Computed values

CsZnI3 (Cmc21) was studied in r2SCAN+D3(BJ)-ATM (remark: doubtful), where its hole effective mass (harmonic mean over directions) equals 0.983 m₀.
MgCd₂STe₂ (C2) was studied in HSE06 (remark: doubtful), where its calculated minimum direct energy gap equals 1.172 eV and its hole effective mass (harmonic mean over directions) equals 0.469 m₀.
Within AM05, MgY2O4 (Fd-3m) is found to have an ε∞ (isotropic average) of 3.709, a mean long-wavelength refractive index of 1.926 and a linear birefringence (e-ray index minus o-ray index) of 0.000.
Within r²SCAN, BaSnN₂ (I4̄2d) is found to have a lowest zone-center optical phonon frequency (negative if imaginary) of 98.08 cm-1.
Within HSE06, CaSnN₂ (I4̄2d) is found to have a volume per atom of 15.8 A^3/atom.
Ni3Sn-type LaAl₃ (P6₃/mmc) was studied in PET-OMat-S (machine-learned potential), where its volume per atom equals 22.3 A^3/atom.
Within HSE06, Ti₂Ga (Immm) (remark: doubtful: it includes the strain energy of another functional's geometry) is found to have a formation energy from the elements of -0.40 eV per atom. Experiment gives Ti2Ga (P63/mmc) a formation enthalpy of -117 kJ/mol (give or take 0.015, by high-temperature direct synthesis calorimetry).
Within PBEsol, Y₂Rh₄AlGa₃ (Amm2) is found to have a volume per atom of 17.3 A^3/atom.
tilasite (CaMgAsO₄F) (at 12 GPa) was studied in HSE06, where its volume per atom equals 11.0 A^3/atom. In experiments on CaMgAsO4F (C2/c) at ambient pressure, the volume is 12.11 Å³/atom (diffraction).
Within SG4, SrSn₂ (P3̄m1) is found to have a c-axis resistivity–mean free path product of 111.9 10⁻¹⁶ Ω m².
MgTe (Fm3̄m) was studied in AFQMC, where its cohesive energy (E_coh) equals 2.989 eV per atom. Experimentally, MgTe (phase not stated) has a cohesive energy of 571 kJ/mol (heats of formation).
Within r2SCANh, Sr₂ScO₃Cl (P4/nmm) is found to have a calculated band-gap energy of 5.40 eV.
ZrHfSe₂Te₂ (P2/m) was studied in r2SCAN+rVV10, where its formation energy from the elements equals -1.28 eV per atom.
Within vdW-DF-cx, BaSrCa2Au4Ag4 (C2/m) (remark: doubtful: it includes the strain energy of another functional's geometry) is found to have a formation energy from the elements of -0.50 eV per atom.
PdP2 (C2/c) (-0.8% uniaxial strain along [001]) was studied in evGW0@r2SCAN, where its calculated band-gap energy equals 0.58 eV. When unstrained PdP2 (C2/c) is measured, the band gap is 0.65 eV.
Within r2SCAN+D3(BJ)-ATM, BaNbBiO₆ (P312) is found to have a volume per atom of 16.5 A^3/atom.
BeZn₃S₄ (P4̄3m) was studied in r²SCAN, where its hole effective mass (harmonic mean over directions) equals 0.478 m₀ and its highest zone-center phonon frequency of the computed cell equals 489.9 cm-1.
Within LDA, BeZn₂CdSe₄ (P4̄2m) is found to have a calculated band-gap energy of 1.19 eV.
Within MACE-MPA-0 (machine-learned potential), Hf₃RuCN₃ (Pm3̄m) (on the lattice of Hf3ZrCN3) is found to have a lowest zone-center optical phonon frequency (negative if imaginary) of -90.60 cm-1.
ordered In₀.₅Ga₀.₅Se (C2/c) was studied in rev-vdW-DF2, where its formation energy from the elements equals -0.51 eV per atom.
Co₂C (Pnnm) (-0.75% biaxial strain in the (001) plane) was studied in HSE06, where its DOS within ~0.2 eV of EF equals 0.460 states/eV per atom, its E_strained − E_unstrained equals 1.517 meV per atom and its avg. in-plane stress (+ = tension) equals -3.692 GPa.
Sr₂AsI (R3̄m) was studied in LDA, where its calculated band-gap energy equals 1.43 eV.
Within WC, CaAg₂S₂ (P3̄m1) is found to have a volume per atom of 20.1 A^3/atom.
ZnSnP₂ (P4̄m2) (at 2 GPa) was studied in HSE06, where its calculated minimum direct energy gap equals 1.520 eV. Measurements on ZnSnP2 (chalcopyrite, I-42d) find a band gap of 1.45 eV (300 K, direct, undoped).